At the B1WC level, trigonal ScNaTe$_2$ (P$\bar{3}$m1) shows a calculated lowest direct band-gap energy E$_{dir}$ of 2.149 eV.
According to HSE06, InGaBP3 (P3m1) (-3% uniaxial strain along [0001], other dimensions held) has a calculated lowest direct band-gap energy E$_{dir}$ of 0.866 eV.
At the mBJ level, orthorhombic perovskite BaTiO$_3$ (+3.38% shear, axes [100] and [001]) shows a calculated lowest direct band-gap energy E$_{dir}$ of 3.713 eV. As measured, unstrained BaTiO3 (tetragonal, P4mm) has a smallest direct gap of 3.13 eV (single crystal, 298 K, from k^2 extrapolation, optical absorption edge).
According to LDA (VWN), tetragonal ordered SrS$_{0.5}$Te$_{0.5}$ (P4/mmm) has a calculated lowest direct band-gap energy E$_{dir}$ of 1.828 eV.
According to HSE06, monoclinic ZnV$_2$O$_6$ (C2) (under biaxial strain of +1.5% in the (100) plane, other dimensions fixed) has a calculated lowest direct band-gap energy E$_{dir}$ of 4.168 eV. Experimentally, unstrained ZnV2O6 (C2/m) has a smallest direct gap of 2.6 eV (powder, diffuse reflectance).
According to PBEsol+D3, tetragonal Cs$_2$SrCdBi$_2$ (P$\bar{4}$m2) (in the Cs$_2$SrMgBi$_2$ lattice) has a calculated lowest direct band-gap energy E$_{dir}$ of 0.404 eV.
At the DD-RSH-CAM level, tetragonal LaLiOSe (P4/nmm) shows a calculated lowest direct band-gap energy E$_{dir}$ of 4.325 eV.
At the GW (G0W0@r2SCAN) level, monoclinic Sr$_2$Ca$_4$TeSe$_5$ (C2) (+3.38% shear, axes [100] and [010]) shows a calculated lowest direct band-gap energy E$_{dir}$ of 4.171 eV.
At the HSE12s level, trigonal HgCd$_3$S$_2$Te$_2$ (P3m1) shows a calculated lowest direct band-gap energy E$_{dir}$ of 0.575 eV.
According to BEEF-vdW, MgO (Fm-3m) has a calculated lowest direct band-gap energy E$_{dir}$ of 4.644 eV. As measured, it has a band gap of 7.8 eV (rock-salt, approximate).
According to optB86b-vdW, Cd4SnGeO8 (C2/m) (+0.5% biaxial strain in the (010) plane) has a calculated lowest direct band-gap energy E$_{dir}$ of 0.364 eV.
According to optB86b-vdW, cubic ordered BaTe$_{0.75}$Se$_{0.25}$ (Pm$\bar{3}$m) (in the Ba$_4$PoTe$_3$ lattice) has a calculated lowest direct band-gap energy E$_{dir}$ of 1.722 eV.
According to HSE06, cubic ScPtP (F$\bar{4}$3m) has a calculated lowest direct band-gap energy E$_{dir}$ of 0.697 eV and a hole eff. mass (directional harmonic avg.) of 0.150 m_0.
According to HSE06, alpha-AgAlO$_2$ (under biaxial strain of +1% in the (0001) plane, other dimensions fixed) has a calculated lowest direct band-gap energy E$_{dir}$ of 4.219 eV.
At the HSE06 level, orthorhombic HfSnO$_4$ (Cmmm) (at 3 GPa) shows a calculated lowest direct band-gap energy E$_{dir}$ of 4.280 eV.
At the HSE06 level, CaPbHf2O6 (Imm2) (on the lattice of SrPbHf2O6) shows a calculated lowest direct band-gap energy E$_{dir}$ of 4.639 eV.